Calculations on rhombohedral KBS2 (R-3c, rhombohedral) with HSE06 yield a calculated smallest valence-to-conduction band separation at the same k-point of 3.76 eV.
With r²SCAN, we obtain for trigonal Ba2MgF6 (P-3m1, trigonal) a ρ of 5.34 g/cm³, an energy above the convex hull of competing phases of 7 meV per atom and an energy of cohesion of 5.30 eV atom⁻¹.
With r²SCAN, we obtain for monoclinic Ag5CuPt2O8 (P2/m, monoclinic) a ρ of 8.62 g/cm³, an energy above the convex hull of competing phases of 0 meV per atom, an energy of cohesion of 3.69 eV atom⁻¹ and a D(EF) of 0.12 per eV per atom.
Calculations on SmPdSb2 (P4/nmm) with r²SCAN yield a ρ of 8.54 g/cm³, an energy above the convex hull of competing phases of 40 meV per atom and a D(EF) of 0.60 per eV per atom.
Calculations on rhombohedral AgInS2 (R-3m, rhombohedral) with DD-RSH-CAM with spin-orbit coupling yield a calculated DD-RSH-CAM Eg(min. direct) − Eg(fundamental) of 0.00 eV.
With PBEsol, we obtain for Zr3AlO (Pm-3m) a ρ of 6.17 g/cm³ and a D(EF) of 1.36 per eV per atom.
Calculations on monoclinic Pb2SiS4 (P21, monoclinic) with PBE yield a mean atomic volume of 27.3 Å3/atom. As measured, Pb2SiS4 (P21/c) has a volume of 24.43 Å³/atom (diffraction).
With r²SCAN, we obtain for cubic Ra2CdH6 (Fm-3m, cubic) an E_form of -0.33 eV atom⁻¹.